r2SCAN+rVV10 run on Ba₃AlS₄I (Ima2, orthorhombic) finished: calculated bandgap energy = 2.72 eV
r2SCAN+rVV10 run on beryllium diphosphate (Be₂P₂O₇) (C2, monoclinic) finished: calculated bandgap energy = 7.04 eV
DD-r2SCANH with spin-orbit coupling run on Li₅CuTe₃ (P3m1, trigonal) finished: calculated bandgap energy = 2.85 eV
HSE06 run on Pb₂BrF₃ (Pmn2₁, orthorhombic) finished: calculated bandgap energy = 4.38 eV
HSE06 run on La₂PdPtBi₂ (P4̄m2, tetragonal) finished: calculated bandgap energy = 0.27 eV
r2SCAN+U run on CdNiF4 (P21/c) finished: calculated bandgap energy = 3.67 eV
r2SCAN+U run on MnFeIn₄O₈ (F4̄3m, cubic) finished: calculated bandgap energy = 0.42 eV
r2SCAN run on Pb₃Bi₂Te₆ (R3̄m, rhombohedral) finished: calculated bandgap energy = 0.90 eV
r2SCAN run on SrPa₂O₆ (P6₃/mcm, hexagonal) finished: calculated bandgap energy = 3.44 eV
HSE06 run on TlBa2PaO6 (R-3) finished: calculated bandgap energy = 4.09 eV
r2SCAN+rVV10 run on K2CrCl4 (P4/mmm) finished: calculated bandgap energy = 2.72 eV
r2SCAN run on LuScSnI₂ (P2/m, monoclinic) finished: calculated bandgap energy = 0.00 eV
HSE06 run on Al₂PbAs₂Se (R3m, rhombohedral) finished: calculated bandgap energy = 0.99 eV
HSE06 run on Li2ZnB2O5 (Cm) finished: calculated bandgap energy = 5.67 eV
HSE06 run on NaLi₃SrP₂ (R3m, rhombohedral) finished: calculated bandgap energy = 1.74 eV
r2SCAN run on CuAuTe₂ (Pmm2, orthorhombic) finished: calculated bandgap energy = 0.00 eV
HSE06 run on silver tetrathiotungstate (Ag₂WS₄) (I4̄2m, tetragonal) finished: calculated bandgap energy = 2.13 eV
HSE06 with spin-orbit coupling run on YAg2BiSe4 (R-3m) finished: calculated bandgap energy = 0.65 eV
r2SCAN run on PdTl (Pmmm, orthorhombic), no spin finished: calculated bandgap energy = 0.00 eV
r2SCAN+rVV10 run on NaTlCl₂ (Fd3̄m, cubic) finished: calculated bandgap energy = 3.17 eV
DD-r2SCANH with spin-orbit coupling run on CuZn2AlSe4 (I-42m) finished: calculated bandgap energy = 2.46 eV
HSE06 run on RbZn₂(BO₃)Cl₂ (R32, rhombohedral) finished: calculated bandgap energy = 5.66 eV [measured: optical gap = 6.25 eV (UV absorption edge)]
r2SCAN run on Fe₅CoP₂ (P1, triclinic) finished: calculated bandgap energy = 0.00 eV
r2SCAN run on FeSeI (Cc) finished: calculated bandgap energy = 0.97 eV
HSE06 run on K₂ZnTe₂ (I4/mmm, tetragonal) finished: calculated bandgap energy = 2.52 eV [measured: K2ZnTe2 (Ibam): band gap = 3.0 eV (powder, optical)]
HSE06 run on zinc(II) iodide (ZnI₂) (P6₃mc, hexagonal) finished: calculated bandgap energy = 1.86 eV [measured: ZnI2 (I41/acd): band gap = 4.75 eV]
HSE06 run on CaCdSi₂O₆ (C2/c, monoclinic) finished: calculated bandgap energy = 5.37 eV
PBE run on potassium aurate(III) (KAuO₂) (Pmmm, orthorhombic) finished: calculated bandgap energy = 1.13 eV
HSE06 run on Na2MgSe2 (C2/m) finished: calculated bandgap energy = 2.91 eV
HSE06 run on Rb2Pt (P63/mmc) finished: calculated bandgap energy = 2.10 eV
HSE06 run on Ca₃LaSb₃ (R3c, rhombohedral) finished: calculated bandgap energy = 0.57 eV
PBE run on BAs₂O₄F (P1, triclinic) finished: calculated bandgap energy = 4.39 eV